Calculated properties

## ScCuIn (P-62m)
r²SCAN+SOC results
calculated energy band gap: 0.00 eV

## Sn$_{2}$Ca$_{6}$O (0001) (P-3m1), 11.3-Å-thick slab
DFT (r2SCAN) results
mean NN distance: 2.627 Å
film thickness measured between the outermost atomic centers: 8.472 Å
minimum atomic pair distance r$_{min}$: 2.345 Å

## CoI$_{2}$O$_{6}$ (P2$_{1}$), sulfur on the oxygen site (site 1 of 6), 1 of 24 replaced
hybrid DFT (HSE06) results
calculated width of the largest electronic gap close to E$_{F}$: 3.816 eV
calculated energy gap between occupied and unoccupied states: 3.816 eV
total spin magnetic moment of the cell: 12 Bohr magnetons
maximum atom-resolved spin moment: 2.715 Bohr magnetons
experiment: undoped CoI2O6 (P21): band gap 3.7 eV (powder, optical absorption edge)

## Bi$_{2}$PdY (100) (P4/nmm), 6.9-Å-thick slab
DFT (r2SCAN) results
work function Φ: 4.18 eV

## β′-Mg$_{9}$Si$_{5}$, gold on the magnesium site (4-fold site), 1 of 18 replaced
AM05 results
remark: doubtful: it includes the strain energy of another functional's geometry
substitution energy E$_{sub}$: -0.29 eV

## WV$_{3}$ (001) (Cmcm), 8.5-Å-thick slab
DFT (LDA) results
remark: doubtful: it includes the strain energy of another functional's geometry
E$_{surf}$: 3.14 J/m^2

## Pd$_{3}$YSe$_{4}$ (Pm-3n)
GAM results
calculated energy gap between occupied and unoccupied states: 0.000 eV

## ordered Ba$_{0.5}$Sr$_{1.5}$Zn (110) (P4mm), 11.1-Å-thick slab
DFT (PBEsol) results
E$_{surf}$: 0.50 J/m^2

## ZrO2 (Pca21), (110) surface, 10.9 Å film
hybrid DFT (HSE06) results
E$_{surf}$: 1.52 J/m^2
experiment: ZrO2 (monoclinic, P21/c): mean surface energy 3.4 J/m² (surface enthalpy, anhydrous surface, averaged over facets, calorimetry on nanoparticles)

## ordered Sn$_{0.25}$Ge$_{0.75}$ (001) (Cmcm), 8.3 Å thick hydrogen-passivated film
optB88-vdW results
electron affinity (EA): 4.15 eV

## AlNi$_{2}$Mg (110) (Fm-3m), 10.3-Å-thick slab
DFT (LDA) results
near-Fermi-level density of states (DOS, window half-width ≈ 0.2 eV): 0.547 states/eV per atom

## BaZnSi (P63/mmc), (11-20) surface, 4.3 Å film
DFT (PBEsol) results
E$_{surf}$: 0.78 J/m^2

## IrCaO$_{4}$ (010) (P2$_{1}$/c), 7.7-Å-thick slab
r²SCAN+D3(BJ)-ATM results
maximum atom-resolved spin moment: 0.686 Bohr magnetons

## TiSiC2 (P-4m2), (100) surface, 14.3 Å film
DFT (r2SCAN) results
electron affinity (EA): 3.67 eV

## wurtzite-stannite copper zinc silicon sulfide, rhenium on the silicon site, 1 of 4 replaced
DFT (r2SCAN) results
calculated width of the largest electronic gap close to E$_{F}$: 0.404 eV
calculated energy gap between occupied and unoccupied states: 0.404 eV
experiment: undoped Cu2ZnSiS4 (orthorhombic, wurtzite-derived, Pmn21): band gap 3.25 eV

## ordered In$_{0.75}$Ga$_{0.25}$Se$_{0.5}$S$_{0.5}$ (P3m1), zinc on the indium site (site 4 of 6), 1 of 18 replaced
MACE-MPA-0+D3(BJ) (machine-learned potential) results
substitution energy E$_{sub}$: 0.36 eV

## InAgSeTe (11-20) (R3m), 4.4-Å-thick slab
DFT (PBEsol) results
VBM depth below vacuum: 5.64 eV

## triclinic iridium ditelluride (100) (P-1), 9.1-Å-thick slab
HISS results
remark: doubtful: it includes the strain energy of another functional's geometry
E$_{surf}$: 0.95 J/m^2

## Y2CF2, (11-20) film, about 7 Å thick (on the ordered crystal's own axes), with Sc for the outermost Y
DFT (r2SCAN) results
electron affinity (EA): 1.99 eV

## SnMn$_{4}$O$_{8}$ (C2/m)
r²SCAN0 results
remark: not the ground state
calculated width of the largest electronic gap close to E$_{F}$: 3.433 eV
calculated energy gap between occupied and unoccupied states: 3.433 eV
maximum atom-resolved spin moment: 3.594 Bohr magnetons

## Au3SnSb2 (I4/mmm), (100) surface, 6.0 Å film
PET-MAD-S 1.6 (machine-learned potential) results
E$_{surf}$: 0.53 J/m^2

## ordered W$_{0.8}$Mo$_{0.2}$S$_{1.2}$Te$_{0.8}$, phosphorus on the sulfur site (site 2 of 6) in a sheet, 1 of 18 replaced
DFT (PBEsol) results
remark: doubtful
VBM depth below vacuum: 4.87 eV

## Y$_{3}$PSe$_{2}$, slab model of the (10-10) surface, approximately 14 Å thick, {211} in cubic notation, with scandium replacing the outermost yttrium
hybrid DFT (HSE06) results
work function Φ: 3.65 eV

## YCa$_{3}$ (110) (P4/nmm), 8.0-Å-thick slab
HISS results
near-Fermi-level density of states (DOS, window half-width ≈ 0.2 eV): 0.817 states/eV per atom

## Ga5AlAsSb5 (Pm), neutral Al-on-Ga antisite (site 1 of 5), 24-atom cell, from the pure elements
r²SCAN+D3(BJ) results
remark: doubtful: it includes the strain energy of another functional's geometry
formation energy E$_{f}$: -0.10 eV

## RhIr (Pmmn), neutral iridium antisite on the rhodium site, 32-site supercell, μ_Ir at the Ir-rich limit
hybrid DFT (HSE06) results
remark: doubtful: it includes the strain energy of another functional's geometry
formation energy E$_{f}$: -0.04 eV

## AlNb$_{5}$ (010) (Cmmm), 6.8-Å-thick slab
HSEsol results
near-Fermi-level density of states (DOS, window half-width ≈ 0.2 eV): 1.115 states/eV per atom

## IrNiMoHg (I4/mmm)
SG4 results
calculated energy band gap: 0.00 eV

## Au$_{2}$YMg (10-10) (P6$_{3}$/mmc), 8.0-Å-thick slab
DFT (PBEsol) results
calculated energy band gap: 0.00 eV

## Mn5Si3-type Zr$_{5}$Si$_{3}$, lead on the silicon site, 5.56% Pb doping
hybrid DFT (HSE06) results
near-Fermi-level density of states (DOS, window half-width ≈ 0.4 eV): 0.372 states/eV per atom

## Ba3Mg4La (P4/mmm)
optB88-vdW results
near-Fermi-level density of states (DOS, window half-width ≈ 0.2 eV): 0.832 states/eV per atom

## NiRh$_{3}$ (111) (Pm-3m), 4.3-Å-thick slab
DFT (PBEsol) results
E$_{surf}$: 2.26 J/m^2